DFT results

the RPA on the bulk modulus (on r²SCAN's orbitals) predicts that Tl₂BiSbTe₄ [R3̄m] has a RPA bulk modulus of 33.8 GPa.

r²SCAN predicts that MgRhGe2 [Cmcm] has a bulk elastic modulus of 108 GPa.

r²SCAN+rVV10 predicts that the (202̄1) face of 2H-AgAlO₂ (remark: may be polar) has an E_surf of 1.5 J m⁻².

G0W0 with the Bethe-Salpeter equation (from r²SCAN) predicts that K₄Hf₅O₁₂ [P3̄m1] has a computed optical gap E_opt from G_0W_0 plus the Bethe-Salpeter equation of 4.96 eV, a lowest direct excitonic transition energy from G₀W₀ and the Bethe–Salpeter equation of 4.97 eV and a computed exciton binding energy included in the optical gap of 0.43 eV.

r²SCAN predicts that SrPd2Ge2 [I4/mmm] has a computed bandgap of 0.0 eV. Experiment gives it a band gap of 0 eV (a metal, no gap).

r²SCAN+U predicts that KCrF₃ [C2/m] has a volume of 15 Å³ per atom. Experimentally, it has a volume of 14.55 Å³/atom (diffraction).

HSE06 gives CuZn₂AlSe₄ [I4̄2m] a computed smallest valence-to-conduction band separation at the same k-point of 2.24 eV.

r²SCAN predicts that LaAsTe [Pnma] has a modulus of rigidity of 37 GPa and a Young modulus of 92 GPa.

r²SCAN+rVV10 predicts that the (211) face of CoGa₂ [P4/mmm] (non-spin-polarized) has a WF of 4.7 eV.

r²SCAN gives MoMn₃B₄ [Pm] a magnetic moment per atom of 0.9 μB per atom.

r²SCAN predicts that the (100) surface of Ca6ZrS8 [Fm-3m] has an E_surf of 0.5 J m⁻².

DD-r²SCANH with spin-orbit coupling predicts that IrSbS [Pca2₁] has a computed bandgap of 1.6 eV.

r²SCAN gives Ta₄Fe₃ [P6/mmm] a volume of 15 Å³ per atom.

r²SCAN+rVV10 predicts that Cu₂ZnSiTe₂Se₂ [P1] has a ΔE_f of -0.3 eV per atom.

GGA-PBEsol predicts that the (010) face of Fe₁₃Ge₂ [P1̄] has a WF of 4.5 eV.

r²SCAN+rVV10 predicts that Cs₂SnO₂ [P1̄] has a volume of 27 Å³ per atom.

r²SCAN predicts that Fe₂Ni₇ [P3̄1m] has a magnetic moment per atom of 1.2 μB per atom.

r²SCAN predicts that HfNbInC [P3̄m1] has a bulk elastic modulus of 154 GPa.

r²SCAN+rVV10 predicts that Sb₃AsTe₃ [P2₁/m] has a density of 6.23 g/cm³, an E_hull (compound itself excluded from the hull) of 59 meV atom⁻¹, a cohesive energy E_c of 2.74 eV per atom and a DOS at E_F of 0.17 per eV per atom.

r²SCAN predicts that AlOF [Pnma] has a bulk elastic modulus of 104 GPa.

r²SCAN+DMFT at 600 K with a fixed double counting, paramagnetic gives GdNi₄B [P6/mmm] a DMFT-calculated electronic gap of the paramagnet of 0.0 eV, a m*/m_band (DMFT) of 1.26, a γ_DMFT per f.u. of 5.1 mJ/(mol K²), a maximum instantaneous local moment along a single axis (DMFT) of 1.01 Bohr magnetons and a largest persistent on-site moment along one axis in the paramagnetic DMFT solution of 0.07 Bohr magnetons.

r²SCAN predicts that the (112) face of Ti₆Ga₂N [P4/mmm] has an E_surf of 2.0 J m⁻².

r²SCAN+rVV10 gives CuGa₃As₂Se₂ [P4̄m2] a modulus of rigidity of 38 GPa and a Young modulus of 98 GPa.

r²SCAN+DMFT at 600 K with a fixed double counting predicts that La3Mn4Sn4 [Immm] has a magnetic-ion PDOS normalized to the total DOS at the poorer DMFT gap edge (0 when the gap is absent or determined by a wide band) of 0.00 % and a mean long-time local moment on manganese in dynamical mean-field theory of 3.73 Bohr magnetons.

r²SCAN gives γ-orthorhombic B a density of 2.57 g/cm³, an E_hull (compound itself excluded from the hull) of 29 meV atom⁻¹ and a cohesive energy E_c of 6.16 eV per atom. In the lab, B (Pnnm) shows a density of 2.52 g/cm³ (γ (orthorhombic)). In the lab, B (β, R-3m) shows a cohesive energy of 571.1 kJ/mol (atomization enthalpy at 298 K).

r²SCAN gives the (201) face of TmNiSn [Pnma] (non-spin-polarized) a WF of 3.7 eV.

the RPA on formation and cohesion (on r²SCAN's orbitals) gives La₅Sb₄S [I4/m] a formation energy E_f at the RPA level of -1.55 eV per atom.

r²SCAN+U gives WMoO₄ [Cmmm] a bulk elastic modulus of 234 GPa.

AFQMC on the volume (with the RPA's size correction) gives Ca₃Al₃N₅ [P1̄] a B_AFQMC of 118.3 GPa, a volume from auxiliary-field quantum Monte Carlo of 13.33 Å³ per atom and a ΔV/V (AFQMC − DFT) of 1.0 %.

r²SCAN predicts that Ti3MnB4 [Pm] has a density of 5.00 g/cm³, an E_hull (compound itself excluded from the hull) of 100 meV atom⁻¹, a cohesive energy E_c of 6.04 eV per atom and a DOS at E_F of 0.30 per eV per atom.

r²SCAN+rVV10 predicts that AgMgGaSe₃ [C222₁] has a magnetic moment per atom of 0.0 μB per atom.

diffusion Monte Carlo on cohesion (with LDA's fixed nodes, against r²SCAN) gives Cs₂PBr₅ [I4mm] a diffusion Monte Carlo correction to the cohesive energy of 0.03 eV per atom.